Calculated properties

Formula  Space group  Case  Functional  Mean atomic volume [Å^3/atom]  experiment
Ag2ZnSnS4 (AZTS)  I-42m  +1.5% biaxial strain parallel to (001)  BEEF-vdW  24.4  -
Zn2Cd3SSe4  Imm2  +1.5% biaxial strain in the (001) plane  DFT (PBEsol)  25.2  -
InGa6P5As2  R3m  -  GFN1-xTB (tight binding)  23.1  -
magnesium aluminum oxide spinel  Fd-3m  -  MACE-MPA-0 (machine-learned potential)  9.7  volume = 9.87 Å³/atom (diffraction)
MgY3N  Pmmm  -  DFT (r2SCAN)  23.7  -
La2C  P4/mmm  -  SevenNet-0 (machine-learned potential)  26.1  -
La2NiCuGe2  P-6m2  -  LAK  22.7  -
MgNi2Al  P4/mmm  -  TM  12.6  -
Rh3Cu6InSn2  C2/m  -  MACE-MPA-0 (machine-learned potential)  14.6  -
WC-type ZrSe  -  -  BEEF-vdW  20.4  -
ilmenite cadmium metastannate  -  uniaxially strained by +1.5% along [11-20]  DFT (r2SCAN)  13.1  -
BaCdCu2Zn  F222  -  DFT (PBEsol)  20.8  -
Na2LiO3  Cm  -  DFT (PBEsol)  12.6  -
ordered Ga0.5Al0.5P0.25As0.75  Fmm2  -0.75% biaxial strain parallel to (001)  r2SCAN+D4  21.8  -
AlBN2  R3m  -  SOGGA11  8.0  -
AlNbO4 (aluminium niobate)  F-43m  -  DFT (r2SCAN)  23.6  -